We ran r²SCAN+rVV10 on neutral chromium on the titanium site (Cr_Ti) in TiCrIr₆ (space group P4/mmm) (32 atoms per supercell, pure elements as reference) (remark: doubtful: it includes the strain energy of another functional's geometry) and found that its formation energy E<sub>f</sub> is 2.02 eV.
When a neutral O vacancy (site 3 of 4) in HfTiSi2O8 (space group P3) (36-atom cell) is calculated with r2SCAN, the maximum displacement of a host atom from its unrelaxed position is 0.307 Å.
When CaInBr<sub>3</sub>(010) (space group #63) (13.8 Å slab) is calculated with HSE06, the E<sub>vac</sub> − E<sub>VBM</sub> is 6.37 eV.
We ran HSE12s+SOC on trisodium bismuthide(10-11) (space group #165) (10.3 Å slab) (remark: doubtful: the gap is so narrow that the bands may be crossed or inverted) and found that its calculated band gap E<sub>g</sub> is 0.11 eV. As measured, Na3Bi (P63/mmc) has a band gap of 0.36 eV (film, 1 layer, 5 K, scanning tunnelling spectroscopy).
When a neutral S-on-Te antisite (next to 2 Ge and 1 Sn) in Sn2Ge2STe3 (space group Pm) (32-atom cell, from the pure elements) is calculated with LDA (remark: doubtful: it includes the strain energy of another functional's geometry), the formation energy E<sub>f</sub> is -0.26 eV.
We ran r²SCAN+rVV10 on Ga substituting for Co (site 2 of 2) in TiCo4Al5 (space group P4/mmm) (1 in 16) and found that its N(E) within ~0.4 eV of E<sub>F</sub> is 0.529 states/eV per atom.
When scheelite-type barium tungsten oxide is calculated with r2SCAN, the calculated largest spacing between adjacent energy levels near the Fermi level is 5.253 eV and the calculated HOMO-LUMO gap is 5.253 eV.
We ran MACE-MPA-0 (machine-learned potential) on BaSr2Au3O6 (space group C2/m) and found that its bulk modulus B is 48 GPa.
When Zr<sub>3</sub>NbPd<sub>2</sub> (space group #123) is calculated with PET-OMat-S (machine-learned potential) (remark: without LO-TO splitting), the highest-frequency Γ mode without LO–TO splitting is 203 cm^-1.
When DyHg(110) (space group #221) (7.8 Å slab) is calculated with PBEsol, the E<sub>vac</sub> − E<sub>F</sub> is 3.46 eV.
When tungsten on the yttrium site in AlB2-type yttrium diboride (space group #191) (sublattice concentration 1/18) is calculated with TM, the N(E) within ~0.4 eV of E<sub>F</sub> is 0.296 states/eV per atom.
We ran HSE06@PBE on a sheet of Bi2Sb2Te3Se3 and found that its calculated band gap E<sub>g</sub> is 0.78 eV.
We ran r2SCAN on Pd<sub>3</sub>CuAgSb (space group #6) (remark: doubtful: it includes the strain energy of another functional's geometry) and found that its ΔH<sub>mix</sub> relative to Pd<sub>3</sub>Ag<sub>2</sub>Sb (Cmmm) and Pd<sub>3</sub>Cu<sub>2</sub>Sb (Cmmm) is 16.63 meV atom⁻¹.
We ran r2SCAN on a neutral Hf vacancy (next to 6 Hf, 1 Sc and 5 Zr) in Sc3Hf4Zr4 (space group P-1) (44-atom cell, from the pure elements) and found that its formation energy E<sub>f</sub> is 2.27 eV.
We ran optB88-vdW on Sr<sub>2</sub>MgBi<sub>2</sub> (space group #36) and found that its calculated lowest direct bandgap is 0.592 eV.
We ran HSE06 on Al substituting for Ge (site 6 of 8) in SnGe8Si3 (space group P1) (1 in 16) (remark: doubtful: it includes the strain energy of another functional's geometry) and found that its ΔE<sub>sub</sub> is 0.62 eV.
When D03 Fe3Ga (space group Fm-3m) is calculated with LDA, the N(E) within ~0.4 eV of E<sub>F</sub> is 1.058 states/eV per atom, the spin polarization around the Fermi energy is -28.97 % and the maximum atom-resolved spin moment is 2.350 μB. In experiments on Fe3Ga (Fm-3m), the ordered moment is 2.5 μB (for Fe).
We ran PBEsol on Sr<sub>2</sub>IrNiO<sub>6</sub> (space group #87) (remark: doubtful: the moment doesn't fit the electron count, so bands are partly filled on this k-mesh) and found that its N(E) within ~0.4 eV of E<sub>F</sub> is 0.534 states/eV per atom, its spin polarization around the Fermi energy is -0.98 % and its maximum atom-resolved spin moment is 1.668 μB.
When MgY<sub>2</sub>Ag (space group #123) is calculated with HISS, the N(E) within ~0.2 eV of E<sub>F</sub> is 0.654 states/eV per atom and the mean Fermi speed is 4.800 10⁵ m/s.
When TiW<sub>2</sub>CrN<sub>2</sub> (space group #99) is calculated with MACE-MPA-0 (machine-learned potential) (remark: without LO-TO splitting), the highest-frequency Γ mode without LO–TO splitting is 554 cm^-1.
We ran PET-OMAD-S (machine-learned potential) on LaZnGe (space group #63) and found that its modulus of rigidity (Hill average) is 45.85 GPa, its VRH Young's modulus is 113.6 GPa, its Poisson's ratio ν<sub>H</sub> in the Hill approximation is 0.239, its polycrystalline P-wave velocity is 4.419 km s⁻¹, its transverse acoustic velocity v<sub>T</sub> in polycrystalline form is 2.588 km s⁻¹ and its Debye temperature derived from elastic moduli is 303.1 K.
When TaPt<sub>5</sub> (space group #65) is calculated with HSE06, the N(E) within ~0.2 eV of E<sub>F</sub> is 0.546 states/eV per atom.
We ran r2SCAN on HfZrB<sub>4</sub>(11-20) (space group #191) (6.3 Å slab) and found that its E<sub>vac</sub> − E<sub>F</sub> is 4.13 eV.
When rubidium on the potassium site in KHgC<sub>2</sub>N<sub>2</sub>I (space group #63) (sublattice concentration 1/6) is calculated with HSE06, the ΔE<sub>sub</sub> is -0.08 eV.
We ran LDA on an atomically thin sheet of zirconium triselenide (space group #11) (1L) and found that its conduction band minimum below the vacuum level is 4.99 eV.
We ran BEEF-vdW on TiNi<sub>2</sub>Te<sub>3</sub> (space group #11) and found that its volume is 23.7 Å³/atom.
We ran PBEsol on MgAg<sub>2</sub>Zn<sub>6</sub> (space group #12) and found that its bulk modulus B is 88 GPa.
We ran HSE06 on hafnium(IV) oxide(001) (space group #12) (8.1 Å slab) and found that its calculated band gap E<sub>g</sub> is 5.96 eV. In experiments on bulk HfO2 (amorphous), the band gap is 5.7 eV (electron energy loss spectroscopy).
We ran PBEsol on Ca<sub>2</sub>MgCoS<sub>4</sub> (space group #25) and found that its calculated band gap E<sub>g</sub> is 0.00 eV.
We ran r2SCAN on a neutral Zr-on-Cu antisite in Zr4CuP (space group P4/mcc) (24-atom cell) and found that its N(E) within ~0.4 eV of E<sub>F</sub> is 0.789 states/eV per atom.
When Cl substituting for O (next to 1 Ru) in Ba3CaRu2O9 (space group P63/mmc) (1 in 18) is calculated with r²SCANh (remark: not the ground state; doubtful), the calculated largest spacing between adjacent energy levels near the Fermi level is 0.374 eV.
We ran HSE06 on tantalum on the manganese site in G-phase MnAl<sub>12</sub> (sublattice concentration 1/4) and found that its ΔE<sub>sub</sub> is -1.54 eV.